DFT results

Compound; Space group; System; Functional; Remark; Result; measured
CuC6; P6/mmm; -; CHGNet 0.3.0 (machine-learned potential); -; volume 9.1 Å³ per atom; -
Mn2AuZn; P4/mmm; -; PBEsol; -; "lattice constant a 3.170 Å; lattice constant c 5.694 Å; density 10.80 g/cm³; mean distance to the nearest neighbour 2.632 Å; shortest distance from Mn to its first shell of neighbours 2.609 Å; longest distance from Mn to its first shell of neighbours 3.170 Å"; -
CsCl-type lithium auride; #221; (111) in-plane biaxial strain of +3%, no out-of-plane cell relaxation; MACE-MPA-0 (machine-learned potential); -; "energy relative to the unstrained cell 10.58 meV/atom; mean in-plane stress, positive in tension 3.363 GPa"; -
ordered Cd2Sn0.5Si0.5O4; #216; -; MACE-MPA-0 (machine-learned potential); -; lowest optical phonon at the zone centre (negative if imaginary) 49.27 cm⁻¹; -
6H-silicon carbide; -; under biaxial strain of +2% in the (0001) plane; HSE06@PBE; -; calculated band gap 2.82 eV; unstrained SiC (6H, P63mc): band gap 2.9 eV (298 K)
H2PbNi2As2O10; #12; constrained to the H2PbRu2As2O10 lattice; LDA; -; magnetic moment 0.11 μB per atom; -
TiS2; -; sheet, on the lattice of TiSe2; RPBE; -; ionization energy 6.16 eV; -
ordered In0.5Ga0.5P0.5As0.5; #160; under biaxial strain of -2.4% in the (0001) plane; PET-MAD-S 1.6 (machine-learned potential); without LO-TO splitting; highest zone-center phonon 326 cm⁻¹; -
Cs2HgS; #225; -; vdW-DF-C09; -; volume 34.0 Å³ per atom; -
Ru2IrNiSi8; #160; pressure: 20 GPa; PBE; -; change in volume -9.569 %; -
SnSi3O8; C2; -2.4% biaxial strain in the (001) plane; PBEsol; -; "hole mass (harmonic mean over directions) 3.485 m_e; energy relative to the unstrained cell 2.562 meV/atom; mean in-plane stress, positive in tension -0.767 GPa"; -
quartz (silica); #154; under biaxial strain of -0.5% in the (0001) plane; PET-OMat-S (machine-learned potential); -; volume 13.2 Å³ per atom; unstrained SiO2 (P3221): volume 12.56 Å³/atom (diffraction)
CeOSe; #216; -; PBE; -; formation energy -1.84 eV per atom; -
ordered InP0.5As0.5; #115; -; GFN1-xTB (tight binding); -; energy relative to the R3m order -4.395 meV/atom; -
Li2PbNBi; P4mm; -; PBE; -; calculated band gap 0.00 eV; -
w-BN; P63mc; -; r2SCAN; -; volume 5.9 Å³ per atom; BN (F-43m): volume 5.91 Å³/atom (diffraction)
face-centered cubic magnesium; -; -; PBEsol+D3(BJ); -; "density of states within about 0.2 eV of the Fermi level 0.447 states/eV per atom; mean Fermi velocity 11.43 10⁵ m/s; shear modulus (Hill average) 17.79 GPa; Young's modulus (Hill average) 46.62 GPa; elastic constant C11 51.24 GPa; elastic constant C12 35.71 GPa"; "Mg (hcp, P63/mmc): shear modulus 17.3 GPa (polycrystal); Mg (hexagonal, P63/mmc): Young's modulus 45 GPa"
GeBiSbS4; #119; constrained to the GeBiSbSe4 lattice; PBEsol; -; "mean distance to the nearest neighbour 2.786 Å; mean distance from the S site to its first shell of neighbours 2.834 Å"; -
ZrMoS4; #187; -; LDA; doubtful; density of states within about 0.2 eV of the Fermi level 0.196 states/eV per atom; -
In4B2N3P3; P3m1; -; SCAN; -; density of states within about 0.4 eV of the Fermi level 0.178 states/eV per atom; -
ordered Ga0.6Al0.4As; #160; -; HSE06; -; calculated smallest direct gap 1.777 eV; Ga0.6Al0.4As (alloy, F-43m): band gap 1.92 eV (film, 296 K, band-edge photoluminescence peak energy, composition by AES)
W7Co; #229; -; EAM (force field); -; lowest optical phonon at the zone centre (negative if imaginary) 108.1 cm⁻¹; -
La5AlO9; #156; -; SevenNet-l3i5 (machine-learned potential); -; formation energy -3.15 eV per atom; -
ordered In0.5Al0.5P0.5Sb0.5; #160; under biaxial strain of -1% in the (0001) plane; r2SCAN; -; calculated smallest direct gap 0.571 eV; -
Eu2Co14Al3; R-3m; -; PBE+U; -; magnetic moment 0.20 μB per atom; -
TiTaNbRu3; Amm2; -1.2% biaxial strain in the (010) plane; PET-OMAD-S (machine-learned potential); -; volume 14.9 Å³ per atom; -
pyrite-type ruthenium ditelluride; -; pressure: 6 GPa; HSEsol; -; calculated band gap 0.61 eV; RuTe2 (Pa-3) at ambient pressure: band gap 0.39 eV (single crystal, optical absorption)
CsCu2I3; #63; under biaxial strain of +2.25% in the (010) plane; PBEsol; -; volume 34.9 Å³ per atom; unstrained CsCu2I3 (Cmcm): volume 34.94 Å³/atom (diffraction)
ordered Ga0.8Al0.2P0.2As0.8; #8; -; PET-OMat-S+D3(BJ) (machine-learned potential); -; lowest optical phonon at the zone centre (negative if imaginary) 62.60 cm⁻¹; -
Nb2BO; R-3m; -; MACE-MPA-0 (machine-learned potential); -; "shear modulus (Hill average) 82.08 GPa; Young's modulus (Hill average) 220.7 GPa; elastic constant C11 349.7 GPa; elastic constant C12 187.8 GPa; elastic constant C13 177.0 GPa; elastic constant C33 346.6 GPa"; -
cubic LaAlO3; Pm-3m; -3% uniaxial strain along [110]; PBEsol; -; volume 10.5 Å³ per atom; unstrained LaAlO3 (Pm-3m): volume 11.08 Å³/atom (diffraction)
Sn3SiSe8; P-3m1; -2.25% biaxial strain in the (0001) plane, other dimensions held; HSE06@PBE; doubtful: the step to a band edge, which was taken from another method's bands, may not hold here; calculated band gap 0.77 eV; -